CdHg4S3Te2 (No. 160) was studied in PBEsol, where its computed VBM–CBM gap equals 0.00 eV.
Rh2GaGe (Fm-3m) was studied in HSE06, where its computed VBM–CBM gap equals 0.00 eV.
Within optB88-vdW, the Ti-Pt-Co-Al compound Ti3Pt2CoAl3 (No. 189) is found to have a computed VBM–CBM gap of 0.00 eV.
ZrVNb2N4 (P3m1) (on the lattice of ZrTaNb2N4) was studied in HSE06, where its computed VBM–CBM gap equals 0.00 eV.
Measurements on BN (hexagonal, P63/mmc) find a band gap of 6.4 eV (approximate). rocksalt boron nitride was studied in r2SCAN, where its computed VBM–CBM gap equals 1.34 eV.
Experiment gives Ca3N2 (α, anti-bixbyite, Ia-3) a band gap of 1.55 eV. Ca3N2 (calcium nitride) (No. 194) was studied in HSE06, where its computed VBM–CBM gap equals 1.58 eV.
YHf2N3 (P-3m1) (+2% uniaxial strain along [0001], other dimensions held) was studied in PBEsol, where its computed VBM–CBM gap equals 0.00 eV.
Within PBEsol+SOC, the Mg-Y-Sc compound Mg3Y2Sc (No. 123) is found to have a computed VBM–CBM gap of 0.00 eV.
the Pd-Pb compound Pd5Pb (No. 155) was studied in PBEsol+DMFT, where its computed VBM–CBM gap equals 0.00 eV.
Hf2O (P-3m1) was studied in revTPSS, where its computed VBM–CBM gap equals 0.00 eV.
Within r2SCAN, Mg2Ta2O7 (Fd-3m) is found to have a computed VBM–CBM gap of 3.53 eV.
Within GW (G₀W₀@r2SCAN), kesterite-type copper zinc tin sulfide (under uniaxial strain of +3% in the [001] direction) is found to have a computed VBM–CBM gap of 0.84 eV.
In the lab, unstrained LiGaTe2 (chalcopyrite, I-42d) shows a band gap of 2.41 eV (single crystal, 298 K). Within TASK, LiGaTe2 (lithium gallium telluride) (No. 156) (constrained to the LiAlTe2 lattice) is found to have a computed VBM–CBM gap of 0.48 eV.
Ga2PN (No. 8) was studied in HSE06, where its computed VBM–CBM gap equals 0.66 eV.
As measured, unstrained ZnGeN2 (orthorhombic, Pna21) has a band gap of 3.3 eV. orthorhombic ZnGeN2 (Pna21) (+1% uniaxial strain along [100]) was studied in HSE06, where its computed VBM–CBM gap equals 3.26 eV.
N2H8AtCl (No. 216) (at 1.5 GPa) was studied in HSE06, where its computed VBM–CBM gap equals 4.85 eV.
BiSbV2O8 (P2) (+4.5% biaxial strain in the (100) plane) was studied in HSE06, where its computed VBM–CBM gap equals 3.63 eV.
Within r2SCAN+rVV10, L12 TaRh3 is found to have a computed VBM–CBM gap of 0.00 eV.
Within TASK, Al7P2As3Sb2 (No. 160) is found to have a computed VBM–CBM gap of 1.20 eV.
the Ti-Ir-Rh-In compound Ti3IrRhIn3 (No. 174) was studied in r2SCAN, where its computed VBM–CBM gap equals 0.00 eV.
When BaZr0.5Sn0.5O3 (alloy, Pm-3m) is measured, the band gap is 4.2 eV (UV-vis diffuse reflectance at room temperature). Ba2ZrSnO6 (R-3) was studied in HSE06, where its computed VBM–CBM gap equals 5.94 eV.
Within LDA, InAlSb2 (R3m) (+0.75% biaxial strain in the (0001) plane) (remark: doubtful: the gap is so narrow that the bands may be crossed or inverted) is found to have a computed VBM–CBM gap of 0.14 eV.
In the lab, CoSbS (Pbca) shows a band gap of 0.69 eV (undoped, from high-temperature resistivity, Arrhenius fit of resistivity). CoSbS (cobalt antimony sulfide) (No. 198) was studied in DD-r2SCANH, where its computed VBM–CBM gap equals 1.10 eV.
Within SCAN+rVV10, AlVO4 (aluminium vanadate) (No. 216) (at 3 GPa) is found to have a computed VBM–CBM gap of 3.83 eV.